TiGeSi(001) surface (C2/c, No. 15), 4.4 Å film by r²SCAN -> electronic DOS in a window of about ±0.2 eV centered on the Fermi energy 0.595 states/eV per atom
PtNiSi2, slab model of the (010) surface, about 12 Å thick (on the ordered crystal's own axes), with Ir for the outermost Pt by GGA-PBEsol -> computed electronic band gap 0.00 eV
Zr3MoN4(11-20) surface (P-6m2, No. 187), 7.8 Å film by r²SCAN -> work function φ 3.71 eV
1T-HfSe2, isolated sheet, 4 layers by HSE -> ionization potential (IP) 5.93 eV
Sc3AlInN5 (Cm, No. 8) by GGA-PBEsol (remark: doubtful: it includes the strain energy of another functional's geometry) -> excess enthalpy over a mechanical mixture of C2/m Sc3In2N5 and C2/m Sc3Al2N5 19.18 meV/atom
MgCd2ZnS4 (P3m1, No. 156) by MACE-MPA-0 (machine-learned potential) (remark: without LO-TO splitting) -> highest optical phonon frequency at Γ 340 cm⁻¹
HfTiC2 (P4/mmm) by GGA-PBE -> electronic DOS in a window of about ±0.2 eV centered on the Fermi energy 0.144 states/eV per atom
CaC2-II(010) surface (C2/c, No. 15), 8.2 Å film by DFT-LDA (remark: doubtful: it includes the strain energy of another functional's geometry) -> specific surface energy 1.09 J/m2
SnGeSTe (Cm), (010) surface, 4.2 Å film by WC -> computed electronic band gap 1.04 eV
PdNiBi2 (P-3m1, No. 164) by GGA-PBEsol (remark: without LO-TO splitting) -> highest optical phonon frequency at Γ 204 cm⁻¹
B2 YAu(110) surface (Pm-3m, No. 221), 5.1 Å film by GGA-PBE -> work function φ 3.30 eV
Mg2CuZnO4 (Pmmm, No. 47) by GGA-PBE (remark: doubtful: it includes the strain energy of another functional's geometry) -> excess enthalpy over a mechanical mixture of Pmmm Mg3ZnO4 and Pmmm Cu3ZnO4 1.877 meV/atom
AgCuIn4, slab model of the (100) surface, about 10 Å thick, with Pd for the outermost In by WC -> work function φ 4.57 eV
RbGeCl3 (P2_1/m, No. 11) by GGA-PBEsol (remark: doubtful) -> c 7.841 Å [experiment: a = 7.988, b = 6.941, c = 5.8 Å (diffraction, on the paper's own axes)]
NaMo3S3 (P63/m), (0001) surface, 8.9 Å film by GGA-PBE -> mean nearest-neighbour (NN) spacing 2.544 Å, slab thickness between the outermost nuclei 6.702 Å, minimum atomic pair distance r_min 2.455 Å
InGaO3 (R3c, No. 161) by GGA-PBEsol -> compression modulus 176 GPa
Mg3Zn5S4Se4 (Pm, No. 6), neutral Zn monovacancy (site 4 of 5), 32-atom cell by GGA-PBEsol (remark: doubtful: the moment doesn't fit the electron count, so bands are partly filled on this k-mesh) -> computed max. energy gap near EF 1.792 eV, computed occupied-unoccupied gap 0.000 eV
RhNiAs (P4/nmm, No. 129), neutral Rh monovacancy, 24-atom cell by BLYP -> electronic DOS in a window of about ±0.4 eV centered on the Fermi energy 0.354 states/eV per atom
In3AlGa2N6 (P31m, No. 157) by PBE+D3(BJ) -> directional harmonic mean hole mass ⟨1/mh*⟩⁻¹ 0.274 m_0
HfNb3Al2C2 (P3m1), neutral Al vacancy (next to 6 Al and 6 Nb), 32-atom cell by r²SCAN -> electronic DOS in a window of about ±0.4 eV centered on the Fermi energy 0.372 states/eV per atom
ordered Sc0.75In0.25N (Pm-3m, No. 221) by DFT-LDA -> compression modulus 217 GPa
In2GaAlP4 (Cm), Si substituting for In (site 1 of 2), under -2% of biaxial strain in the (001) plane (on the ordered crystal's own axes), 25% Si by r2SCAN+D3(BJ)-ATM -> computed max. energy gap near EF 1.300 eV, computed occupied-unoccupied gap 0.000 eV [experiment: undoped Al0.25Ga0.25In0.5P (alloy, F-43m): band gap = 2.25 eV (disordered alloy, at direct-indirect crossover composition)]
4H-Ge(10-10) surface (P6_3/mmc, No. 194), 6.9 Å film, hydrogen-capped by DFT-LDA -> computed lowest direct band-gap energy E_dir 1.031 eV
ZrSnSe4 (P2/m, No. 10), isolated sheet, 1 layer by DFT-LDA -> formation enthalpy -0.77 eV/atom